Compound  Symmetry  Case  Functional  Remark  Result  measured
Ti2IrNi3  R-3m  -  rSCAN  -  density of states within about 0.2 eV of the Fermi energy 1.120 states/eV per atom  -
GaGe2Sb  I-42d, No. 122  -  MACE-MPA-0 (machine-learned potential)  -  bulk modulus B0 47 GPa  -
Au  Fm-3m  -1.5% biaxial strain in the (111) plane  N12  -  mean atomic volume 17.2 Å3/atom  unstrained Au (Fm-3m): volume 16.88 Å³/atom (293 K, diffraction)
ordered In0.5Al0.25Ga0.25Se  C2, No. 5  -  MACE-MPA-0 (machine-learned potential)  without LO-TO splitting  highest optical phonon frequency at Γ 341 cm-1  -
ordered Sr2SeBr0.5Cl1.5  Cm, No. 8  -  GGA-PBEsol  -  modulus of rigidity (Hill average) 10.50 GPa; E_VRH 26.68 GPa; Hill-averaged Poisson ratio 0.270; aggregate compressional wave velocity VP 2.956 km s⁻¹; transverse elastic wave velocity in the polycrystal 1.660 km s⁻¹  -
CuAuCs4As2  C2/m, No. 12  P = 8 GPa  GLLB-SC  -  computed E_gap 1.59 eV  -
BiPbO2F  P21/m, No. 11  ε_[001] = -1.5%, uniaxial  HSE06 hybrid DFT  -  computed E_gap 3.25 eV  -
NaAlSiSe4  I-4  -  GGA-PBEsol  -  mean atomic volume 25.5 Å3/atom  -